{"compound": "Al2 Ba1 La1 O6", "space_group": "Fm-3m", "method": "SevenNet-l3i5 (machine-learned potential)", "bulk modulus [GPa]": 167}
{"compound": "S2 Se2 Sn1 Ti1", "space_group": "P3m1", "method": "r2SCAN+rVV10", "lowest optical phonon at the zone centre (negative if imaginary) [cm⁻¹]": 15.72}
{"compound": "Si3 Sn1", "space_group": "P-6m2", "system": "-0.5% uniaxial strain parallel to [0001]", "method": "GFN1-xTB (tight binding)", "volume [Å³/atom]": 24}
{"compound": "potassium peroxydicarbonate (KCO3)", "space_group": "R-3c", "method": "GGA-PBEsol", "volume [Å³/atom]": 18, "measured": "KCO3 (P21/c): volume = 15.44 Å³/atom (diffraction)"}